{"formula": "cubic TiKRbCl6", "sg": "F-43m, #216", "case": "uniaxial [001] strain of +0.5%", "xc": "PBEsol", "strain energy per atom [meV/atom]": 0.003, "uniaxial stress (tension positive) [GPa]": 0.071}
{"formula": "monoclinic Ti4Ge3C", "sg": "Pm, #6", "xc": "PBE", "formation energy from the elements [eV/atom]": -0.23}
{"formula": "NiAs-type chromium antimonide", "experiment": "volume = 19.88 Å³/atom (diffraction)", "xc": "PBEsol", "volume per atom [A^3/atom]": 19.3}
{"formula": "Ruddlesden-Popper strontium orthotitanate", "case": "under biaxial strain of +1% in the (110) plane", "xc": "LAK", "strain energy per atom [meV/atom]": 2.108, "mean biaxial stress (tension positive) [GPa]": 2.762}
{"formula": "Zn6STe5", "sg": "Cm", "case": "+2% biaxial strain in the (010) plane, other dimensions held", "xc": "PBE", "mean nearest-neighbor separation [angstrom]": 2.597, "shortest Te–X distance (X in the first shell) [angstrom]": 2.652, "maximum distance from Te to its first-shell neighbors [angstrom]": 2.749}
{"formula": "orthorhombic Ge3Si11", "sg": "Imm2, #44", "case": "at 6 gigapascals", "xc": "r2SCAN+rVV10", "electron effective mass m* [m_e]": 0.28}
{"formula": "orthorhombic ordered Zr0.5Ti0.5O2", "sg": "Cmmm, #65", "case": "under biaxial strain of +1% in the (001) plane", "experiment": "unstrained Zr0.5Ti0.5O2 (orthorhombic, Pbcn): density = 5.15 g/cm³ (theoretical density from unit cell)", "xc": "PBE", "lattice constant a [angstrom]": 6.775, "b-axis length [angstrom]": 6.847, "c [angstrom]": 3.113, "density ρ [g cm⁻³]": 4.670, "mean nearest-neighbor separation [angstrom]": 2.017, "shortest Ti–X distance (X in the first shell) [angstrom]": 1.999}
{"formula": "orthorhombic Hf2ZrPb3O9", "sg": "Amm2, #38", "xc": "PBEsol", "formation energy from the elements [eV/atom]": -2.63}
{"formula": "tetradymite-type Sb2SeTe2", "sg": "R-3m, #166", "case": "under biaxial strain of +0.8% in the (0001) plane", "experiment": "unstrained Sb2SeTe2 (rhombohedral tetradymite-type, R-3m): highest zone-centre phonon = 168 cm⁻¹ (300 K, polarised micro-Raman)", "xc": "PET-OMat-S+D3(BJ) (machine-learned potential)", "remark": "without LO-TO splitting", "top zone-centre optical mode [cm^-1]": 176}
{"formula": "hexagonal ordered Hg0.5Zn0.5S", "sg": "P63mc, #186", "xc": "PET-MAD-S 1.6 (machine-learned potential)", "minimum optical phonon frequency ω_min at the Γ point (imaginary modes negative) [cm^-1]": 20.98}
{"formula": "trigonal ZrWS3Se", "sg": "P3m1, #156", "case": "at 2 gigapascals", "xc": "MS2", "calculated electronic band gap [eV]": 0.00}
{"formula": "InGaNSb", "sg": "R3m", "xc": "PET-OMat-S (machine-learned potential)", "volume per atom [A^3/atom]": 22.4}
{"formula": "hexagonal LaI3 (lanthanum triiodide)", "sg": "P63/m, #176", "xc": "PBE", "remark": "without LO-TO splitting", "top zone-centre optical mode [cm^-1]": 119}
{"formula": "cubic MoNb", "sg": "Pm-3m, #221", "xc": "r2SCAN", "formation energy from the elements [eV/atom]": -0.13}
{"formula": "orthorhombic Ti2NbHfO8", "sg": "Pmmm, #47", "xc": "r2SCAN", "maximum distance from Hf to its first-shell neighbors [angstrom]": 2.074}
{"formula": "tetragonal AlTaO4 (aluminium tantalate)", "sg": "I-4m2, #119", "xc": "SevenNet-l3i5 (machine-learned potential)", "formation energy from the elements [eV/atom]": -2.86}
{"formula": "trigonal ZrHfCN", "sg": "P3m1, #156", "case": "uniaxial [1-100] strain of -2.4%", "xc": "r2SCAN", "volume per atom [A^3/atom]": 12.1}
{"formula": "orthorhombic MgSrCl4", "sg": "Cmc21, #36", "xc": "HSE06@PBE", "calculated electronic band gap [eV]": 6.23}
{"formula": "rhombohedral AlGaO3", "sg": "R3m, #160", "case": "with the lattice vectors of InAlO3", "xc": "MACE-MPA-0 (machine-learned potential)", "remark": "without LO-TO splitting", "top zone-centre optical mode [cm^-1]": 537}
{"formula": "cubic perovskite BZO", "case": "under biaxial strain of -1.5% in the (001) plane", "experiment": "unstrained BaZrO3 (cubic perovskite, Pm-3m): band gap = 5.3 eV", "xc": "PBEsol", "calculated electronic band gap [eV]": 3.06}
{"formula": "lithium niobate-type FeTiO3", "experiment": "FeTiO3 (ilmenite, R-3): formation enthalpy = -2.5523 eV/atom (298 K)", "xc": "LAK", "remark": "doubtful: it includes the strain energy of another functional's geometry", "formation energy from the elements [eV/atom]": -2.62}
{"formula": "Si8GeCSn6", "sg": "Cm", "case": "+2.4% uniaxial strain along [001], other dimensions held", "xc": "PBE", "mean nearest-neighbor separation [angstrom]": 2.385, "shortest C–X distance (X in the first shell) [angstrom]": 2.022, "maximum distance from C to its first-shell neighbors [angstrom]": 2.366}
{"formula": "tetragonal Al2Ga3InN6", "sg": "P-4m2, #115", "case": "under biaxial strain of +1.5% in the (001) plane", "xc": "HSE06@PBE", "calculated minimum direct band gap [eV]": 2.462}
{"formula": "Ti", "sg": "P6/mmm", "experiment": "Ti (P63/mmc): volume = 17.64 Å³/atom (diffraction)", "xc": "PW91", "volume per atom [A^3/atom]": 17.1}